Calculated properties

[HSE06] SnCr2Ag2S6 (space group C2/m, monoclinic): calculated bandgap energy = 2.43 eV
[r2SCAN] Ba2SrCrN4 (space group Pmmn): electron effective mass = 0.87 m0
[r2SCAN+rVV10] AlGaMgSe4 (space group I-4, tetragonal): elastic stiffness constant C11 = 57.2 GPa, elastic stiffness constant C12 = 25.4 GPa, elastic stiffness constant C13 = 35.0 GPa, elastic stiffness constant C33 = 57.6 GPa, elastic stiffness constant C44 = 33.3 GPa, elastic stiffness constant C66 = 26.6 GPa
[r2SCAN] Sc3Pd2CuAl3 (space group P-62m): bare Drude plasma energy = 4.14 eV, minimum Drude plasma frequency over polarization directions = 3.16 eV, lowest-energy plasmon = 13.23 eV, plasmonic FOM (−Re ε/Im ε) at 633 nm = 0.12, αs (opaque sample) = 40 %, VLT (10 nm film) = 23 %
[r2SCAN] orthorhombic perovskite CuSeO3: TC = 36 K, molecular-field ordering temperature = 45 K, asymptotic Curie temperature = 45 K, magnon bandwidth W = 32 meV, magnon stiffness constant D = 84 meV Å², micromagnetic exchange constant = 0.57 pJ/m; vs observed: Curie temperature = 29 K (perovskite)
[r2SCAN] AuCo4Sc5 (space group P4/mmm, tetragonal): mean atoms-in-molecules (AIM) basin volume for Sc = 10.9 Å3, mean atoms-in-molecules (AIM) basin volume for Co = 20.7 Å3, mean atoms-in-molecules (AIM) basin volume for Au = 26.0 Å3
[r2SCAN] ZrTi2Pd9 (space group P4/mmm): absorptive part ε2 of the interband dielectric function averaged from 800 to 2500 nm = 24
[r2SCAN+U] CrNaSi2O6 (space group C2/c, monoclinic): local magnetic moment on Cr = 2.42 μB; vs observed: ordered moment = 2.3 μB (for Cr)
[HSE06] V5KSe8 (space group Cm, monoclinic): calculated Eg (direct) = 0.92 eV
[r2SCAN] Al3Rh4Cr (space group Pmmm, orthorhombic): elastic stiffness constant C44 = 69.4 GPa, elastic stiffness constant C55 = 126 GPa, elastic stiffness constant C66 = 126 GPa
[r2SCAN] CrGaS3 (space group Pnma, orthorhombic): density of states effective mass for electrons = 8.3 m0, CB effective density of states at 300 K = 6e+20 per cm³, E(next same-spin CB) − E(lowest CB) = 0.00 eV, effective hole mass = 2.4 m0, DOS effective mass m*_DOS (holes) = 5.3 m0, valence-band effective DOS at 300 K = 3.1e+20 per cm³
[r2SCAN] RhLa2Si (space group Amm2, orthorhombic): bulk modulus K = 65 GPa
[r2SCAN shifted to the HSE06 gap with spin–orbit coupling] YI3 (space group R-3): optical absorption edge at 1 μm⁻¹ (direct transitions only) = 3.73 eV, calculated absorption edge offset above Eg = 0.38 eV, optical absorption edge at 10 μm⁻¹ (direct transitions only) = 3.87 eV, 589 nm absorption coefficient due to k-conserving transitions = 0.00 per μm, ideal solar cell efficiency for a 0.5 μm thick absorber with direct absorption only = 0.4 %
[r2SCAN+rVV10] Sr2CaZn2Ge2 (space group R-3m): Zn–Ge nearest-neighbor distance = 2.47 angstrom, Ca–Zn nearest-neighbor distance = 3.20 angstrom, Sr–Ge nearest-neighbor distance = 3.30 angstrom
[r2SCAN] BiLaO3 (space group C2/c, monoclinic): mean atoms-in-molecules (AIM) basin volume for La = 20.0 Å3, mean atoms-in-molecules (AIM) basin volume for Bi = 25.2 Å3, mean atoms-in-molecules (AIM) basin volume for O = 17.0 Å3
[r2SCAN] paramelaconite (Cu4O3): largest sphere-integrated spin magnetisation = 0.57 μB, total energy of the lowest non-AM ordering minus that of the lowest AM ordering = -8.7 meV per magnetic atom; vs observed: ordered moment = 0.46 μB (for Cu, on Cu²⁺, the only magnetic site, by neutron diffraction, on a natural single crystal)
[r2SCAN+rVV10] Tl2AtBr (space group R-3m, rhombohedral): E_above_hull = 28 meV per atom, ρ_calc = 7.31 g cm⁻³, ΔEf with SOC = -0.626 eV/atom
[r2SCAN] AlPt2YSi (space group P4/nmm, tetragonal): plasma energy ħω_p = 4.92 eV, square root of the mean-square Fermi velocity = 5.60 ×10⁵ m/s, λ × ρ0 = 12.1 ×10⁻¹⁶ Ω m², minimum plasma frequency = 3.92 eV, ħω_p (max) = 5.35 eV, resistivity–mean free path product along the best axis = 9.93 ×10⁻¹⁶ Ω m²
[r2SCAN] AmGe(PO4)2 (space group C2/m): average volume per atom = 12.4 A^3/atom
[r2SCAN] Rh2B (space group Fdd2, orthorhombic): Rh–B nearest-neighbor distance = 2.09 angstrom
[HSE06] Mn3V2O8 (space group I-4): calculated Eg (direct) = 2.87 eV
[r2SCAN] Hf3Rb2OF12 (space group R-3m, rhombohedral): ab-plane effective electron mass = 46 m0
[HSE06] PaCe3Tl3S8 (space group R-3m, rhombohedral): calculated bandgap energy = 1.95 eV
[r2SCAN+U] CrBiO3 (space group R3c, rhombohedral): bulk modulus K = 138 GPa